Simulation summary

formula; system; functional; mean atomic volume [Å³ per atom]; lab value
tetragonal zirconium dioxide; -0.5% uniaxial strain parallel to [001]; PET-MAD-S 1.6 (machine-learned potential); 11.3; unstrained ZrO2 (P42/nmc): volume 11.16 Å³/atom (diffraction)